Simulation summary

| crystal | symmetry | system | theory | result | measured |
|---|---|---|---|---|---|
| h-magnesia | - | neutral magnesium vacancy (V_Mg), 32-atom cell | PBE+D3(BJ) | theoretical largest energy gap near the Fermi level 3.310 eV; theoretical gap between the highest occupied and lowest unoccupied levels 0.000 eV | undoped MgO (rock-salt, Fm-3m): band gap = 7.8 eV (approximate) |
| LiNbO3-type magnesium metasilicate | - | - | DFT (PBEsol) | theoretical largest energy gap near the Fermi level 5.422 eV; theoretical gap between the highest occupied and lowest unoccupied levels 5.422 eV | MgSiO3 (enstatite, Pbca): band gap = 8.8 eV (300 K, normal-incidence specular reflectance) |
| 2H-tin(IV) sulfide | P-3m1 | under -2.4% of biaxial strain in the (0001) plane | vdW-DF-C09 | theoretical largest energy gap near the Fermi level 1.333 eV; theoretical gap between the highest occupied and lowest unoccupied levels 1.333 eV | unstrained SnS2 (CdI2 type, berndtite, P-3m1): band gap = 2.2 eV |
| ordered Hf₀.₇₅Zr₀.₂₅O₂ | Pmm2 | vanadium-on-hafnium substitution (site 2 of 2), 1 in 6 | DFT (PBE) | theoretical largest energy gap near the Fermi level 2.042 eV; theoretical gap between the highest occupied and lowest unoccupied levels 0.150 eV | - |
| ordered WSe₁.₅Te₀.₅ | P-3m1 | - | rVV10 | theoretical largest energy gap near the Fermi level 0.664 eV; theoretical gap between the highest occupied and lowest unoccupied levels 0.664 eV | - |
| GeSi₂ | C2/m | neutral copper interstitial (Cuᵢ), 36-atom cell | GFN1-xTB (tight binding) | theoretical largest energy gap near the Fermi level 0.214 eV; theoretical gap between the highest occupied and lowest unoccupied levels 0.000 eV | - |
| MgZnSiO₄ | Imma | neutral oxygen interstitial (Oᵢ), 28-atom cell | HSE06+D3(BJ) | theoretical largest energy gap near the Fermi level 5.038 eV; theoretical gap between the highest occupied and lowest unoccupied levels 5.038 eV | - |
| BiSbTe3 | P2/m | - | r2SCAN+rVV10 | theoretical largest energy gap near the Fermi level 0.233 eV; theoretical gap between the highest occupied and lowest unoccupied levels 0.233 eV | - |
| ordered Ga₀.₇₅Al₀.₂₅P | P-4m2 | - | DFT-LDA | theoretical largest energy gap near the Fermi level 1.439 eV; theoretical gap between the highest occupied and lowest unoccupied levels 1.439 eV | - |
| CdZn5S6 | P3m1 | - | DFT (PBEsol) | theoretical largest energy gap near the Fermi level 1.565 eV; theoretical gap between the highest occupied and lowest unoccupied levels 1.565 eV | - |
| WMoS₂Se₂ | P-6m2 | - | PBE0 | theoretical largest energy gap near the Fermi level 2.114 eV; theoretical gap between the highest occupied and lowest unoccupied levels 2.114 eV | WMoS2Se2 (alloy, P63/mmc): optical gap = 1.74 eV (nanostructure, UV-Vis absorbance) |
| α-magnesium sulphate | - | - | DFT (PBEsol) | theoretical largest energy gap near the Fermi level 5.628 eV; theoretical gap between the highest occupied and lowest unoccupied levels 5.628 eV | - |
| ordered Sn₀.₁₂₅Si₀.₈₇₅ | P-43m | indium-on-silicon substitution (In_Si) (next to 4 Si), 1 in 28 | DFT (r2SCAN) | theoretical largest energy gap near the Fermi level 0.255 eV; theoretical gap between the highest occupied and lowest unoccupied levels 0.000 eV | - |
| LaYAl₂O₆ | Imm2 | cadmium-on-aluminum substitution (Cd_Al), 1 in 8 | HSE03 | theoretical largest energy gap near the Fermi level 4.816 eV; theoretical gap between the highest occupied and lowest unoccupied levels 0.200 eV; cell spin magnetic moment 1 μ_B; largest local magnetic moment (spin contribution) 0.178 μ_B | - |
| barium hydride chloride (BaHCl) | P4/nmm | neutral chlorine vacancy (V_Cl), 24-atom cell | HSE06@PBE | theoretical largest energy gap near the Fermi level 3.251 eV; theoretical gap between the highest occupied and lowest unoccupied levels 1.068 eV; cell spin magnetic moment 1 μ_B; largest local magnetic moment (spin contribution) 0.015 μ_B | - |
| CaCdF₄ | Pmmn | silver-on-calcium substitution (Ag_Ca), 1 in 4 | HSE06@PBE | theoretical largest energy gap near the Fermi level 2.484 eV; theoretical gap between the highest occupied and lowest unoccupied levels 2.351 eV; cell spin magnetic moment 1 μ_B; largest local magnetic moment (spin contribution) 0.566 μ_B | - |